First-principles data

formula & symmetry & case & theory & remark & result & experiment \\
\hline
MoCuO$_{4}$-III & - & - & PBEsol+DMFT & not the ground state & calculated band gap 2.3 eV & - \\
monoclinic WTa$_{3}$S$_{7}$Se & Cm, #8 & chlorine incorporated on the sulfur sublattice (ClS) (site 2 of 7), substituted fraction x = 1/21 & r²SCAN+D3(BJ) & - & DOS within ~0.4 eV of E$_{F}$ 0.465 states/eV per atom & - \\
cubic CoPTe(001) surface & P2$_{1}$3, #198 & 11.5 Å thick film & GGA-PBEsol & - & ionization potential 4.7 eV & - \\
cubic SnAuCu(110) surface & F$\bar{4}$3m, #216 & 10.7 Å thick film & GGA-PBEsol & - & electron work function 4.7 eV & - \\
FePt2 & P-62m & - & PET-OMat-S (machine-learned potential) & - & V/N 14 Å³/atom & - \\
1T-TiS$_{2}$ & P$\bar{3}$m1, #164 & - & r²SCAN+D3(BJ) & - & calculated energy of the lowest unoccupied state relative to the highest occupied state 0.119 eV & - \\
hexagonal LiCl & P6$_{3}$/mmc, #194 & neutral missing chlorine atom (VCl), 48-atom supercell & HSE & - & calculated widest band gap in the vicinity of the Fermi level 4.645 eV; calculated energy of the lowest unoccupied state relative to the highest occupied state 1.506 eV; cell spin magnetic moment 1 Bohr magnetons; maximum local spin moment 0.022 Bohr magnetons & undoped LiCl (Fm-3m): band gap = 9.4 eV \\
Mg6FePd5In2 & C2/m & far pair & PET-OMat-S (machine-learned potential) & - & pair binding energy (negative = bound) 0.029 eV & - \\
orthorhombic GaTlO$_{2}$(010) surface & Ima2, #46 & 4.0 Å thick film & r²SCAN & - & electron affinity 3.0 eV & - \\
tetragonal Zn$_{4}$MgSe$_{5}$(100) surface & I$\bar{4}$, #82 & 18.0 Å thick film & BEEF-vdW & - & electron affinity 4.8 eV & - \\
CdPt$_{2}$Ca$_{2}$ & - & (010) surface slab, thickness of about 9 Å, with substitution of the outermost Pt by Au & mBEEF & doubtful & DOS within ~0.2 eV of E$_{F}$ 0.448 states/eV per atom & - \\
orthorhombic Zn$_{2}$Cl$_{3}$Br & Pmm2, #25 & antimony incorporated on the zinc sublattice (SbZn) (next to 2 Br and 2 Cl), substituted fraction x = 1/8 & rVV10 & - & substitutional energy 2.5 eV & - \\